Simulation summary

* Ga3PAsSb (space group P3m1), (11-20) surface, 4.1 Å film: HSE06 calculated band gap 2.1 eV
* monoclinic intermetallic W5Mo2 (space group C2/m, monoclinic), (001) surface, film 15.8 angstroms in thickness: optB88-vdW calculated band gap 0.0 eV
* gray antimony (Sb), (0001) surface, film 18.4 angstroms in thickness: LDA calculated band gap 0.0 eV; vs experiment: bulk Sb (amorphous): band gap = 0.1 eV
* orthorhombic ordered WGe0.5Si1.5 (space group Cmmm, orthorhombic), (010) surface, film 11.9 angstroms in thickness: GGA-PBE calculated band gap 0.0 eV
* I2 Nb1 S1 Se1, sheet: r²SCAN calculated band gap 1.6 eV
* ilmenite-type zinc metastannate (space group R-3, rhombohedral), (0001) surface, film 9.5 angstroms in thickness: HSE06@PBE calculated band gap 3.6 eV; vs experiment: bulk ZnSnO3 (R-3): optical gap = 3.7 eV (at an unstated temperature, by optical absorption)
* cubic ordered Rb0.75Na0.25F (space group Pm-3m, cubic): AM05 calculated band gap 5.2 eV
* orthorhombic SrZnO2 (strontium zinc oxide) (space group Pnma, orthorhombic): HSE06@PBE calculated band gap 4.0 eV; vs experiment: SrZnO2 (Pnma): band gap = 3.95 eV (nanostructure, optical absorption edge)
* hexagonal close-packed lanthanum, (0001) surface, film 9.1 angstroms in thickness: WC calculated band gap 0.0 eV; vs experiment: bulk La (Fm-3m): band gap = 0 eV (a metal, no gap)
* orthorhombic Nb2C (diniobium carbide) (space group Pnma, orthorhombic), (100) surface, film 10.9 angstroms in thickness: GGA-PBEsol calculated band gap 0.0 eV; vs experiment: bulk NbC0.5 (alloy, orthorhombic): band gap = 0 eV (a metal, no gap)
* HfTiO4 (space group C2/m), (001) surface, 14.5 Å film: GGA-PBE calculated band gap 2.9 eV; vs experiment: HfTiO4 (orthorhombic, Pbcn): optical gap = 3.42 eV (film, annealed, indirect allowed transition, XPS Hf:Ti 0.38:0.62, optical absorption)
* CuPt-ordered GaP0.5As0.5 (space group R3m, rhombohedral), (11-20) surface, film 7.8 angstroms in thickness: PBE0@PBE calculated band gap 2.4 eV; vs experiment: bulk GaP0.5As0.5 (alloy, F-43m): band gap = 2.0 eV (300 K)
* hexagonal ordered Sn1.5Ge1.5PN3 (space group P-6, hexagonal): HSE06 calculated band gap 0.0 eV
* cubic InN (indium nitride) (space group F-43m, cubic), (110) surface, film 5.4 angstroms in thickness: HSEsol calculated band gap 1.3 eV; vs experiment: bulk InN (zincblende, F-43m): band gap = 0.61 eV (direct)
* BaSrH3NO6 (space group P-6): HSE06@PBE calculated band gap 4.8 eV
* Co2PAs (space group Pmn21): GGA-PBEsol calculated band gap 0.0 eV
* monoclinic TaAs2 (tantalum diarsenide) (space group C2/m, monoclinic), (100) surface, film 12.3 angstroms in thickness: HSE06 calculated band gap 0.0 eV
* HfZrO4 (space group Pmmn), (100) surface, 5.4 Å film: PBE0@PBE calculated band gap 5.1 eV
* rhombohedral CrSiTe3 (chromium silicon telluride) (space group R-3, rhombohedral), sheet, 1-layer-thick film: LDA (remark: doubtful: the k-points may have missed a band edge, or a crossing of bands) calculated band gap 0.6 eV; vs experiment: bulk CrSiTe3 (layered rhombohedral R-3): band gap = 0.4 eV (single crystal, 300 K, UV-visible absorption)
* orthorhombic CrMn2Se3 (chromium manganese selenide) (space group Immm, orthorhombic), (100) surface, film 3.7 angstroms in thickness: GGA-PBEsol calculated band gap 0.0 eV
* intermetallic CaGa2, (10-10) film, approximately 8 Å thick, with Sn on the outermost Ga sites: PBEsol+D3(BJ) calculated band gap 0.0 eV
* tetragonal γ-lithium aluminate, (001) surface, film 6.3 angstroms in thickness: WC calculated band gap 3.8 eV
* monoclinic ordered W0.25Mo0.75SeS0.5Te0.5 (space group Pm, monoclinic): PBE+D3(BJ) calculated band gap 0.7 eV
* triclinic S4 Se2 Sn3 (space group P-1, triclinic), sheet, 2 layers thick: HSE06@PBE calculated band gap 2.0 eV
* cubic intermetallic CoCuAl (space group F-43m, cubic), (110) surface, film 9.7 angstroms in thickness: GGA-PBE calculated band gap 0.0 eV
* trigonal Al3 As2 Sb1 (space group P3m1, trigonal), (11-20) surface, film 8.3 angstroms in thickness: HSE06@PBE calculated band gap 1.5 eV
* Hf6Ta2TeSSe14, sheet: GGA-PBE calculated band gap 0.0 eV
* orthorhombic ordered W0.5Mo0.5N (space group Pmm2, orthorhombic), (110) surface, film 9.1 angstroms in thickness: RPBE calculated band gap 0.0 eV
* rhombohedral As1 Br1 Mo1 (space group R3m, rhombohedral), sheet, 1-layer-thick film: HSE06@PBE calculated band gap 1.4 eV
* HfZrCl8 (space group P2): PBE0 calculated band gap 5.7 eV
* tetragonal Sc2TaVO8 (scandium tantalum vanadium oxide) (space group I-4, tetragonal): HSE06 calculated band gap 4.0 eV
* monoclinic ordered AlP0.25As0.75 (space group Cm, monoclinic), (010) surface, film 9.9 angstroms in thickness: PBE0@PBE calculated band gap 3.0 eV